Calculated properties

Compound, Space group, Case, Functional, Remark, Average volume per atom [Å3/atom], experimental value
Na₂In₂GeSe₆, "Cc, #9", -, r2SCAN+D3, -, 28.3, "volume 28.33 Å³/atom (293 K, diffraction)"
Ni₃Sn₄, "C2/m, #12", -, r2SCANh, -, 17.5, volume 17.86 Å³/atom (diffraction)
YbCl₂, "Pbca, #61", -, vdW-DF-cx, -, 24.0, volume 25.61 Å³/atom (diffraction)
B2 PdIn, -, -, revTPSS, -, 17.0, -
smithsonite (ZnCO₃), "R3̄c, #167", on the r2SCAN structure, AFQMC, "in a supercell of 10 atoms, carried to the infinite crystal by the RPA", 9.4, volume 9.39 Å³/atom (diffraction)
C15 NbCo₂, "Fd3̄m, #227", -, r2SCAN+D3, -, 12.8, volume 12.95 Å³/atom (diffraction)
rock-salt UN, -, -, vdW-DF3-opt2, -, 14.2, volume 14.56 Å³/atom (diffraction)
β-pyrochlore KOs₂O₆, -, -, rVV10, -, 14.9, volume 14.25 Å³/atom (diffraction)
Li₂PbGeS₄, "I4̄2m, #121", -, PBEsol, -, 20.3, -
hexagonal Na3Sb, P63/mmc, -, r2SCAN+rVV10, -, 28.8, volume 29.48 Å³/atom (diffraction)
calciotantite (CaTa₄O₁₁), -, -, LDA, -, 12.5, volume 12.84 Å³/atom (diffraction)
beta-Mo₂N, -, -, BEEF-vdW, -, 12.2, volume 11.76 Å³/atom (diffraction)
NdTe₂, "P4/nmm, #129", -, PBE+D3, -, 29.8, volume 29.30 Å³/atom (diffraction)
LiNiPO4, Pnma, -, LDA, -, 9.2, volume 9.81 Å³/atom (diffraction)
CdI2-type CoBr₂, -, -, r2SCAN, -, 25.9, -
8H hexagonal perovskite LiBa₄Ta₃O₁₂, -, -, r2SCAN+D4, -, 13.8, volume 13.91 Å³/atom (diffraction)
Heusler Pd2ZrAl, Fm-3m, -, optB86b-vdW, -, 16.5, -
cerussite (PbCO₃), -, -, r2SCAN+D4, -, 13.3, volume 13.50 Å³/atom (diffraction)
HoAu3, Pmmn, -, vdW-DF3-opt2, -, 19.4, volume 19.13 Å³/atom (diffraction)
D022 VPt₃, -, -, r2SCAN+D3, -, 14.5, volume 14.36 Å³/atom (diffraction)
B2 MgAg, "Pm3̄m, #221", -, r2SCAN, -, 17.9, volume 16.85 Å³/atom (diffraction)
TaCl₅, "C2/m, #12", -, BEEF-vdW, -, 30.3, "volume 26.38 Å³/atom (193 K, diffraction)"
LiN₃, "C2/m, #12", -, HSE06, -, 11.0, -
Zn3As2, P42/nmc, -, vdW-DF-cx, -, 20.1, volume 20.33 Å³/atom (diffraction)
K₂Au₂SnS₄, "P1̄, #2", -, HSE06+D3, -, 25.5, volume 26.85 Å³/atom (diffraction)
Co2FeSi, Fm-3m, -, PBEsol, -, 10.7, -
K₃NaSn₃Se₈, "P4/nbm, #125", -, PBE0, -, 31.8, -
trogtalite (CoSe₂), -, -, vdW-DF-cx, -, 16.0, volume 16.76 Å³/atom (diffraction)
ZnBr₂, "I4₁/acd, #142", -, HSE06+D3, -, 28.4, volume 29.42 Å³/atom (diffraction)
Nb₅Ga₃, "I4/mcm, #140", -, MS2, -, 16.6, volume 16.78 Å³/atom (diffraction)
cubic Fe₃O₄, -, -, optB86b-vdW, -, 10.3, volume 10.58 Å³/atom (diffraction)
MgO, -, -, PBEsol, -, 9.4, "volume 9.35 Å³/atom (300 K, diffraction)"